DFT results

CaSn2O5 in C2/c by HSE -> density 5.249 g/cm^3, nearest-neighbor distance averaged over all atoms 2.001 Å, a 6.955 Å, unit-cell parameter b 9.462 Å, c lattice constant 7.503 Å, ∠(a, c) of the conventional cell 113.6 °
Mg2SbP3 in Cmc21 by r²SCAN -> density 2.927 g/cm^3, nearest-neighbor distance averaged over all atoms 2.482 Å, a 12.43 Å, unit-cell parameter b 7.159 Å, c lattice constant 6.713 Å, mean distance between the phosphorus site and the 4 closest atoms 2.530 Å
RbCuC2 in P4/mmm by HSE -> density 2.772 g/cm^3, nearest-neighbor distance averaged over all atoms 1.909 Å, a 4.571 Å, c lattice constant 4.961 Å, mean distance between the copper site and the 2 closest atoms 1.859 Å [measured: a = 4.465 Å (X-ray powder diffraction)]
C10H4Cl2N4S4 in P21/c by rVV10 -> density 1.825 g/cm^3, nearest-neighbor distance averaged over all atoms 1.347 Å, a 11.77 Å, unit-cell parameter b 5.558 Å, c lattice constant 10.95 Å, ∠(a, c) of the conventional cell 105.4 °
Ta5C4N in R-3m by r²SCAN -> density 14.55 g/cm^3, nearest-neighbor distance averaged over all atoms 2.210 Å, a 3.146 Å, mean distance between the tantalum site and the 6 closest atoms 2.226 Å
KSmO2 in R-3m by GGA-PBEsol -> density 5.548 g/cm^3, nearest-neighbor distance averaged over all atoms 2.457 Å, a 3.532 Å, c lattice constant 18.40 Å, mean distance between the potassium site and the 6 closest atoms 2.796 Å [measured: density = 5.43 g/cm³ (α-NaFeO2 type, powder, directly measured, not X-ray density), a = 3.55, c = 18.55 Å (α-NaFeO2 type, X-ray powder diffraction)]
Y4CoNi3Ga8 in Cm by r²SCAN -> density 6.945 g/cm^3, a 8.079 Å, unit-cell parameter b 13.32 Å, c lattice constant 5.493 Å, ∠(a, c) of the conventional cell 111.7 °, mean radius of the first coordination shell around the yttrium site 3.159 Å
Ta4MoSi3 in I4/mcm by r²SCAN -> density 12.14 g/cm^3, nearest-neighbor distance averaged over all atoms 2.596 Å, a 9.919 Å, c lattice constant 5.029 Å, mean distance between the tantalum site and the 15 closest atoms 2.956 Å
Sn5S3Se6Te in P3m1 by rev-vdW-DF2 -> density 5.537 g/cm^3, nearest-neighbor distance averaged over all atoms 2.713 Å, a 3.829 Å, c lattice constant 30.51 Å, mean distance between the tin site and the 6 closest atoms 2.728 Å
B20 FeSi, -4.5% biaxial strain in the (110) plane by HSE -> density 7.073 g/cm^3, nearest-neighbor distance averaged over all atoms 2.185 Å, shortest Fe–neighbor distance in the first coordination shell 2.163 Å, longest Fe bond length in the first coordination shell 2.714 Å, strain component in the direction normal to (110) 2.647 % [measured: unstrained FeSi (cubic, P213): density = 6.09 g/cm³ (theoretical density)]
CoAgAl6 in R-3 by GGA-PBEsol -> density 3.722 g/cm^3, nearest-neighbor distance averaged over all atoms 2.306 Å, a 5.076 Å, c lattice constant 19.71 Å, mean radius of the first coordination shell around the aluminum site 2.273 Å
CuHg2GaS4 in Aem2 by r²SCAN -> density 6.247 g/cm^3, nearest-neighbor distance averaged over all atoms 2.354 Å, a 8.072 Å, unit-cell parameter b 7.947 Å, c lattice constant 10.98 Å
Zr2Pt2S6TeSe in P1 by r²SCAN+D3(BJ) -> density 6.167 g/cm^3, nearest-neighbor distance averaged over all atoms 2.451 Å, a 6.603 Å, unit-cell parameter b 7.111 Å, c lattice constant 7.112 Å, mean radius of the first coordination shell around the zirconium site 2.567 Å
Pb2Bi2S7 in Imma by r²SCAN -> density 5.985 g/cm^3, nearest-neighbor distance averaged over all atoms 2.640 Å, a 10.41 Å, unit-cell parameter b 10.93 Å, c lattice constant 10.31 Å, mean distance between the lead site and the 8 closest atoms 3.075 Å
MgZnSn2O6 in R3 by r²SCAN -> density 6.264 g/cm^3, nearest-neighbor distance averaged over all atoms 2.022 Å, a 5.259 Å, c lattice constant 14.05 Å, mean distance between the magnesium site and the 3 closest atoms 2.022 Å
Mg4Ag2Au4InPb in P2/m by r²SCAN -> density 10.36 g/cm^3, nearest-neighbor distance averaged over all atoms 2.801 Å, a 5.874 Å, unit-cell parameter b 4.687 Å, c lattice constant 8.287 Å, ∠(a, c) of the conventional cell 90.88 °
MoRu2Co in Pmm2 by r²SCAN -> density 11.29 g/cm^3, nearest-neighbor distance averaged over all atoms 2.609 Å, a 3.753 Å, unit-cell parameter b 3.758 Å, c lattice constant 7.449 Å, mean distance between the molybdenum site and the 12 closest atoms 2.649 Å
BaSrSb2O6 in Cm by r²SCAN -> density 6.337 g/cm^3, nearest-neighbor distance averaged over all atoms 2.151 Å, a 10.24 Å, unit-cell parameter b 5.919 Å, c lattice constant 5.977 Å, ∠(a, c) of the conventional cell 125.2 °
VMnCo6 in P-6m2 by GGA-PBEsol -> density 9.399 g/cm^3, nearest-neighbor distance averaged over all atoms 2.403 Å, a 4.893 Å, c lattice constant 3.915 Å, mean distance between the manganese site and the 12 closest atoms 2.427 Å
Cd2WVN4 in P-6m2 by r²SCAN -> density 9.612 g/cm^3, nearest-neighbor distance averaged over all atoms 2.172 Å, a 2.964 Å, c lattice constant 11.71 Å, mean distance between the vanadium site and the 6 closest atoms 2.069 Å
Ti7Ge4 in R-3m by GGA-PBEsol -> density 5.986 g/cm^3, nearest-neighbor distance averaged over all atoms 2.629 Å, a 5.385 Å, c lattice constant 20.73 Å, mean radius of the first coordination shell around the germanium site 2.685 Å
SrAuTeF in P4/nmm by GGA-PBEsol -> density 8.314 g/cm^3, nearest-neighbor distance averaged over all atoms 2.686 Å, a 4.296 Å, mean distance between the gold site and the 8 closest atoms 2.947 Å
In4Bi3PS4 in Cm by GGA-PBEsol -> density 6.313 g/cm^3, nearest-neighbor distance averaged over all atoms 2.559 Å, a 9.636 Å, unit-cell parameter b 8.146 Å, c lattice constant 9.086 Å, ∠(a, c) of the conventional cell 113.3 °
Cu2InAlSe4 in Aem2 by r²SCAN -> density 5.246 g/cm^3, nearest-neighbor distance averaged over all atoms 2.422 Å, a 8.073 Å, unit-cell parameter b 8.094 Å, c lattice constant 11.33 Å